First-principles data

Compound	Space group	System	Theory	Result	experiment
TiB4O8	I41/a	-	HSE06 hybrid DFT	average volume per atom 12 Å³ per atom	-
Lu₃O₄Cl	P4/mmm, #123	-	r2SCAN meta-GGA	mass per unit volume 8.11 g/cm³; E_hull (compound itself excluded from the hull) 233 meV/atom; E_coh 6.61 eV/atom	-
sodium magnesium fluoride NaMgF₃	Pnma, #62	-	r²SCAN0	average volume per atom 11 Å³ per atom	volume 11.23 Å³/atom (225 K, diffraction)
manganese ruthenium germanide Mn₂RuGe	P4/mmm, #123	-	r2SCAN meta-GGA	max. atomic moment 3.59 Bohr magnetons; magnetization 0.00 T; abs(P(E_F)) 0.0 %; energy of the lowest non-ferromagnetic order relative to the ferromagnetic state -92.9 meV per magnetic atom	-
sodium iron oxide Na₄FeO₃	Cc, #9	-	r2SCAN meta-GGA	average volume per atom 15 Å³ per atom	volume 14.99 Å³/atom (diffraction)
chromium oxide Cr₂O₃	Fddd, #70	-	r²SCAN+U	formation energy -2.3 eV/atom	Cr2O3 (hexagonal, R-3c): formation enthalpy -1128.4 kJ/mol (298 K)
CaZr(BO₃)₂	R3̄, #148	-	DFT (PBE)	total magnetic moment per atom 0.0 μB per atom	-
fergusonite LuNbO4	C2/c	-	DD-r²SCANH with spin-orbit coupling	DD-r2SCANH minimum direct gap minus fundamental gap 0.11 eV	-
Rh-Ir-Cu-Zn compound RhIrCu₂Zn₄	P4/mmm, #123	-	r2SCAN meta-GGA	mass per unit volume 10.92 g/cm³; E_hull (compound itself excluded from the hull) -15 meV/atom; E_coh 3.55 eV/atom; density of states at the Fermi energy 0.27 per eV per atom	-
KFeOF₂	P4/mmm, #123	-	DFT (PBE)	formation energy -2.1 eV/atom	-
magnesium cobalt nickel silicide Mg₄CoNi₃Si₄	Pm, #6	-	r2SCAN meta-GGA	average volume per atom 14 Å³ per atom	-
Ra₂SbSe	I4₁/amd, #141	-	r2SCAN meta-GGA	total magnetic moment per atom 0.0 μB per atom	-
thallium cobalt ruthenium oxide TlCo₂RuO₆	P312, #149	-	r2SCAN meta-GGA	theoretical energy gap 0.6 eV	-
Na4NiSbO6	C2	double counting: following, kelvin: 600	PBEsol+DMFT at 600 K	relative spectral weight of the magnetic ions at the poorer edge of that gap 0.0 %	-
lutetium ruthenium oxide LuRuO₄	P2₁/c, #14	-	r2SCAN meta-GGA	average volume per atom 12 Å³ per atom	-
zirconium selenide ZrSe₂	P3̄m1, #164	-	HSE06+D3	theoretical energy gap 0.6 eV	band gap 1.2 eV (1T)
europium boride EuB₆	Pm3̄m, #221	-	DFT (PBE)	total magnetic moment per atom 0.0 μB per atom	net moment 1 μB/atom
protactinium manganese phosphide PaMn₂P₂	Pnma, #62	-	DFT (PBE)	max. atomic moment 1.58 Bohr magnetons; magnetization 0.00 T; abs(P(E_F)) 0.0 %; energy of the lowest non-ferromagnetic order relative to the ferromagnetic state -15 meV per magnetic atom	-
Nb-Ni-Al compound NbNiAl	F4̄3m, #216	-	r2SCAN meta-GGA	total magnetic moment per atom 0.0 μB per atom	-
lithium manganese cadmium phosphide Li₂Mn₄CdP₄	P4̄m2, #115	-	r2SCAN meta-GGA	theoretical energy gap 0.7 eV	-
Lu-Fe-Ga compound Lu₂FeGa₈	P4/mmm, #123	-	r2SCAN meta-GGA	total magnetic moment per atom 0.0 μB per atom	-
BiOI	P4/nmm, #129	-	HSE06 hybrid DFT	formation energy -0.9 eV/atom	-
Sc-Ir-Cu-Zn compound Sc₂Ir₃Cu₆Zn₆	I4/mmm, #139	-	r2SCAN meta-GGA	formation energy -0.3 eV/atom	-
SrSO₄	Cmcm, #63	-	r²SCAN+rVV10	total magnetic moment per atom 0.0 μB per atom	-
strontium niobium oxide SrNb₂O₆	P6₃/m, #176	-	r2SCAN meta-GGA	formation energy -3.1 eV/atom	-
Sr-Tl compound Sr₅Tl₃	I4/mcm, #140	-	r2SCAN meta-GGA	mass per unit volume 5.55 g/cm³; density of states at the Fermi energy 0.91 per eV per atom	-
Ho3Pt2Al3Si	P-62m	-	DFT (PBE)	formation energy -0.9 eV/atom	-
MoO(OH)₂·H₂O	Pc, #7	-	r²SCAN+U+rVV10	total magnetic moment per atom 0.0 μB per atom	-
lutetium sulfide Lu₂S₃	Pnma, #62	-	HSE06 hybrid DFT	theoretical smallest direct band-gap energy E_g,dir 1.51 eV; mass per unit volume 7.24 g/cm³; E_hull (compound itself excluded from the hull) 55 meV/atom	Lu2S3 (corundum, R-3c): density 6.26 g/cm³
beta-Lu₂Si₂O₇	-	-	r²SCAN, Reuss's bound at 300 K	r2SCAN-calculated K_Reuss at 300 K 155 GPa	-
sodium iron oxide NaFe₂O₃	P2, #3	-	r²SCAN+U	average volume per atom 11 Å³ per atom	NaFe2O3 (P-3m1): volume 10.42 Å³/atom (diffraction)
Li3FeN2	Cm	-	r2SCAN meta-GGA	total magnetic moment per atom 0.0 μB per atom	-